- HfZrPt2Pd4 (space group P4/mmm): r2SCAN-L mean density of states in a window of roughly ±0.4 eV centred on EF 0.499 states/eV per atom
- SrAgZn2In (space group C2): PBEsol mean density of states in a window of roughly ±0.4 eV centred on EF 0.499 states/eV per atom
- Fe2B (space group I4/mcm): r2SCAN mean density of states in a window of roughly ±0.4 eV centred on EF 0.490 states/eV per atom, DOS spin polarization near EF -33.71 %, maximum site-projected spin moment 2.317 μ_B [measured: ordered moment 1.9 μB (tetragonal CuAl2-type, for Fe)]
- Ir3Si (space group I4/mcm): HSE12s mean density of states in a window of roughly ±0.4 eV centred on EF 0.378 states/eV per atom
- Ag6ZnGa5 (space group C2/m), neutral Ga_Ag defect (site 2 of 2), supercell of 36 atoms: SOGGA mean density of states in a window of roughly ±0.4 eV centred on EF 0.330 states/eV per atom
- Ti2TaMoS8 (space group Imm2), neutral Ta_Ti defect, supercell of 24 atoms: rVV10 mean density of states in a window of roughly ±0.4 eV centred on EF 0.555 states/eV per atom
- Ca2MgZn4Ge3 (space group P-4m2), neutral Mg-on-Ca antisite, 30-atom cell: r2SCAN mean density of states in a window of roughly ±0.4 eV centred on EF 0.197 states/eV per atom
- Sr2ZnAl3 (space group Cm): r2SCAN mean density of states in a window of roughly ±0.4 eV centred on EF 0.412 states/eV per atom
- Ca3Pd2Ag (space group P4/mmm): LDA mean density of states in a window of roughly ±0.4 eV centred on EF 0.407 states/eV per atom
- cubic perovskite BaFeO3: HSE06 mean density of states in a window of roughly ±0.4 eV centred on EF 0.098 states/eV per atom, DOS spin polarization near EF 93.76 %, maximum site-projected spin moment 3.727 μ_B
- Be12Au (space group I4/mmm), Li_Au defect, substitution level 1/4: r2SCAN mean density of states in a window of roughly ±0.4 eV centred on EF 0.230 states/eV per atom
- Ru2RhAl3 (space group P4/mmm): HSE06 mean density of states in a window of roughly ±0.4 eV centred on EF 0.410 states/eV per atom
- RuIrCu2Al8 (space group P422): TM mean density of states in a window of roughly ±0.4 eV centred on EF 0.435 states/eV per atom
- CaLa2Pd3 (space group P4/mmm), Y_La defect, substitution level 1/8: r2SCAN+D3(BJ)-ATM mean density of states in a window of roughly ±0.4 eV centred on EF 0.576 states/eV per atom
- Ca2Rh2Fe2As3P (space group C2): PBEsol mean density of states in a window of roughly ±0.4 eV centred on EF 0.629 states/eV per atom, excess enthalpy over a mechanical mixture of I-4m2 CaRhFeP2 and I-4m2 CaRhFeAs2 2.102 meV atom⁻¹
- Ca2Zn2In (space group P4/mbm), Al_In defect, substitution level 1/6: r2SCAN mean density of states in a window of roughly ±0.4 eV centred on EF 0.550 states/eV per atom